Computed values

monoclinic KSb5S8 (space group Pc, #7) was studied in rVV10, where its calculated smallest direct gap equals 1.46 eV. As measured, it has an optical gap of 1.82 eV (crystalline).
K2AgIn3Se6 (space group C2/c) (on the r2SCAN+rVV10 structure) was studied in LC-ωPBE, where its calculated smallest direct gap equals 6.72 eV.
orthorhombic Ba2BiInSe5 (space group Cmc21, #36) (structure relaxed with r2SCAN+rVV10) was studied in QSGW with the vertex, where its calculated smallest direct gap equals 2.56 eV.
triclinic Tl4Nb2S11 (space group P-1, #2) (structure relaxed with r2SCAN+rVV10) was studied in r²SCANh, where its calculated smallest direct gap equals 1.90 eV.
rock-salt RbBr (space group Fm-3m) (on the r2SCAN+rVV10 structure) was studied in PBE0, where its calculated smallest direct gap equals 6.25 eV. In the lab, it shows a band gap of 7.51 eV (NaCl structure).
orthorhombic TlHgCl3 (space group Pnma, #62) (structure relaxed with r2SCAN+rVV10) was studied in r²SCAN0, where its calculated smallest direct gap equals 4.40 eV. In experiments on it, the band gap is 2.74 eV (single crystal, 292 K, optical absorption edge).
Within G0W0@PBE, tetragonal RuIn3 (space group P42/mnm, #136) (geometry: r2SCAN) is found to have a calculated smallest direct gap of 0.83 eV.
phenacite-type lithium tungstate was studied in BLYP, where its calculated smallest direct gap equals 5.03 eV.
Within GGA-PBE, tetragonal zirconia (space group P42/nmc, #137) is found to have a calculated smallest direct gap of 4.13 eV. Measurements on ZrO2 (tetragonal, P42/nmc) find a smallest direct gap of 5.87 eV (film, nanostructure, 5 nm layers in Al2O3 nanolaminate, Al2O3 absorption subtracted, optical transmission and reflection).
Within r2SCAN meta-GGA, orthorhombic Ba4B11O20F (space group Cmc21, #36) is found to have a calculated smallest direct gap of 5.59 eV.
Within DD-RSH-CAM, tetragonal TlSe (space group I4/mcm) (on the r2SCAN+rVV10 structure) is found to have a calculated smallest direct gap of 1.06 eV. Experiment gives it a smallest direct gap of 1.05 eV (along c, polarised optical measurement).
tetragonal lanthanum oxytelluride (space group I4/mmm, #139) (geometry: r2SCAN) was studied in DD-RSH-CAM with spin-orbit coupling, where its calculated smallest direct gap equals 3.07 eV.
Within r2SCAN meta-GGA, AuSe (space group C2/m) is found to have a calculated smallest direct gap of 1.18 eV.
Within HISS, sillenite bismuth silicon oxide (geometry: r2SCAN) is found to have a calculated smallest direct gap of 4.47 eV.
Within GGA-PBE, tetragonal InPS4 (space group I-4, #82) is found to have a calculated smallest direct gap of 2.46 eV. As measured, it has a band gap of 3.44 eV.
Within PBE0, Ba2V2Te2O11 (space group P21/m) (on the r2SCAN structure) is found to have a calculated smallest direct gap of 5.37 eV.
orthorhombic CsYHgSe3 (space group Cmcm, #63) was studied in B3LYP, where its calculated smallest direct gap equals 2.57 eV. Measurements on CsYHgSe3 (Cmcm) find a band gap of 2.54 eV (single crystal, (001) face, single-crystal optical absorption).
Within OFR2, monoclinic zirconium triselenide (space group P21/m, #11) is found to have a calculated smallest direct gap of 0.74 eV.
Within B3LYP, monoclinic Ba6BiB3S12 (space group P21/c, #14) (structure relaxed with r2SCAN+rVV10) (remark: it relaxed far from the starting structure) is found to have a calculated smallest direct gap of 3.91 eV.
orthorhombic SmBiW2O9 (space group Pnma, #62) (geometry: r2SCAN) was studied in mBJ (remark: 4f levels left out), where its calculated smallest direct gap equals 4.21 eV.
CaAl2Si2O7(OH)2·H2O (space group Cmcm) was studied in r2SCAN meta-GGA, where its calculated smallest direct gap equals 6.08 eV.
Within G0W0@r²SCAN, rhombohedral CsYTe3O8 (space group R-3, #148) (geometry: r2SCAN) is found to have a calculated smallest direct gap of 5.39 eV.
Within HSE06 hybrid DFT, Li2BeF4 (space group R-3) is found to have a calculated smallest direct gap of 9.96 eV.
Within QSGW with the vertex, rock-salt BaS (space group Fm-3m) (on the r2SCAN+rVV10 structure) is found to have a calculated smallest direct gap of 4.17 eV. In the lab, BaS (Fm-3m) shows a smallest direct gap of 3.94 eV (NaCl structure, 2 K, at X).
bismite (bismuth oxide) (geometry: r2SCAN) was studied in QSGW with the vertex, where its calculated smallest direct gap equals 4.28 eV. Experimentally, Bi2O3 (β, tetragonal, P-421c) has a band gap of 2.58 eV.
cubic silver phosphate (space group P-43n, #218) was studied in revPBE+D3, where its calculated smallest direct gap equals 0.36 eV.
orthorhombic Bi6Cu3S10I (space group Pnma, #62) was studied in BLYP (remark: it relaxed far from the starting structure), where its calculated smallest direct gap equals 0.33 eV.
scheelite-type strontium molybdate (space group I41/a, #88) was studied in HSE06+D3, where its calculated smallest direct gap equals 5.40 eV.
Within G0W0@r²SCAN, orthorhombic RbSb (space group P212121, #19) (structure relaxed with r2SCAN+rVV10) is found to have a calculated smallest direct gap of 1.44 eV. When it is measured, the band gap is 0.88 eV.
Within G0W0@r²SCAN+U, cubic nickel oxide (space group Fm-3m, #225) (at the r2SCAN+U geometry) is found to have a calculated smallest direct gap of 4.85 eV. As measured, NiO (R-3m) has a band gap of 3.5 eV (4 K, optical reflectivity).
Within revPBE, orthorhombic K2Hg3Sn2S8 (space group Aea2, #41) is found to have a calculated smallest direct gap of 1.86 eV.
Within PBE0, 1T-titanium diselenide (space group P-3m1, #164) is found to have a calculated smallest direct gap of 1.10 eV. As measured, TiSe2 (P-3c1) has a band gap of 0.15 eV (film, 1 layer, 10 K, ARPES).